Simulation summary

formula	space group	case	method	remark	result	lab value
indium gallium aluminum antimonide InGaAlSb3	Imm2, orthorhombic	(010) slab, 8.9 Å film	PET-OMat-S+D3(BJ) (machine-learned potential)	-	surface energy 0.6 J/m²	-
(100)-oriented ordered In0.5Ga0.5P surface	Pmn21, orthorhombic	4.0 Å film	PBEsol+D3(BJ)	doubtful: it includes the strain energy of another functional's geometry	surface energy 0.9 J/m²	-
ordered MgSn0.5Si0.5O3	R3, rhombohedral	gallium dopant on a tin site (Ga(Sn)), 1 in 4	DFT-PBE	-	net spin moment of the cell 1 μB; largest spin moment on one atom 0.083 μB	-
sodium mercury antimonide Na6HgSb	P-6m2, hexagonal	indium dopant on an antimony site (In(Sb)), 1 in 6	DFT-PBEsol	-	lattice constant a 6.847 Å; lattice constant c 5.487 Å; mean distance from the doped site to its 12 nearest neighbours 3.389 Å; change in volume per atom 0.338 %	-
manganese tin germanide MnSnGe	P4/nmm, tetragonal	(100) slab, 10.8 Å film	WC	not the ground state	density of states within about 0.2 eV of the Fermi level 0.642 states/eV per atom; spin polarisation near the Fermi level -26.58 %; largest spin moment on one atom 3.149 μB	-
MgCu2-type ScNi2	-	neutral nitrogen at an interstitial site (N(i)), 24-atom cell	AM05	-	density of states within about 0.4 eV of the Fermi level 0.690 states/eV per atom	-
(100)-oriented intermetallic Pd2Ni5 surface	C2/m, monoclinic	12.0 Å film	PET-OMat-S (machine-learned potential)	-	surface energy 2.2 J/m²	-
NbMoSi3C5	Cm, monoclinic	-	DFT-r2SCAN	-	volume 12 Å³ per atom	-
ordered HfS1.5Se0.5	Cm, monoclinic	-	MACE-MPA-0+D3(BJ) (machine-learned potential)	-	volume 22 Å³ per atom	-
ordered Cs0.75Rb0.25F	Pm-3m, cubic	-	HSE06@PBE	-	calculated band gap 7.4 eV	-
(0001)-oriented C40 chromium disilicide surface	P6222, hexagonal	4.2 Å film	DFT-PBEsol	-	magnetic moment 0.5 μB per atom	-
intermetallic CoNiAl3	R3m, rhombohedral	zinc dopant on a nickel site (Zn(Ni)), 14.3% Zn	DFT-PBEsol	doubtful	net spin moment of the cell 8.069 μB	-
ordered InSe0.5S0.5	P63mc, hexagonal	2D sheet, 3 layers	HSE06@PBE	doubtful	ionization energy 6.4 eV	-
rubidium calcium zinc bromide Rb2CaZnBr6	Fm-3m, cubic	-	DFT-PBE	-	volume 34 Å³ per atom	-
Pd5InAs	P4/mmm	neutral In vacancy, 28-atom cell	DFT-PBEsol	-	mean outward shift of the defect site's first shell of neighbours -0.031 Å; largest shift of a host atom 0.050 Å	-
lanthanum silver antimonide LaAgSb2	P4/nmm, tetragonal	(100) slab, 4.4 Å film	PET-OMAD-S (machine-learned potential)	-	surface energy 0.8 J/m²	-
Sn3Ge2SiN8	Pm	-	DFT-PBEsol	doubtful	static dielectric constant 15	-
InGa2Al2As5	R3m	-	PET-MAD-S 1.6 (machine-learned potential)	-	shear modulus (Hill average) 36.57 GPa; Young's modulus (Hill average) 91.96 GPa; elastic constant C11 117.5 GPa; elastic constant C12 38.82 GPa; elastic constant C13 30.98 GPa; elastic constant C33 132.1 GPa	-
tin	Fm-3m, cubic	-	PET-OMat-S (machine-learned potential)	-	volume 28 Å³ per atom	Sn (I41/amd): volume 27.06 Å³/atom (298 K, diffraction)
(11-20)-oriented molybdenum phosphide surface	P-6m2, hexagonal	4.8 Å film	DFT-PBEsol	-	density of states within about 0.2 eV of the Fermi level 0.403 states/eV per atom	-
ordered Ge0.75Si0.25O2	C2/m, monoclinic	bismuth dopant on a germanium site (Bi(Ge)) (site 2 of 2), 16.7% Bi	DFT-PBEsol	-	lattice constant a 8.844 Å; lattice constant b 5.864 Å; lattice constant c 4.481 Å; mean distance from the doped site to its 6 nearest neighbours 2.125 Å; change in volume per atom 7.398 %	-
1T-chromium ditelluride	-	2D sheet, 1 layer	DFT-PBE	-	density of states within about 0.2 eV of the Fermi level 0.607 states/eV per atom; spin polarisation near the Fermi level 65.47 %; largest spin moment on one atom 2.756 μB	-
(110)-oriented L10 NiZn surface	P4/mmm, tetragonal	7.7 Å film	DFT-PBE	-	density of states within about 0.2 eV of the Fermi level 0.521 states/eV per atom	-
(100)-oriented intermetallic AgCuAl surface	Imm2, orthorhombic	6.0 Å film	DFT-PBEsol	-	density of states within about 0.2 eV of the Fermi level 0.328 states/eV per atom	-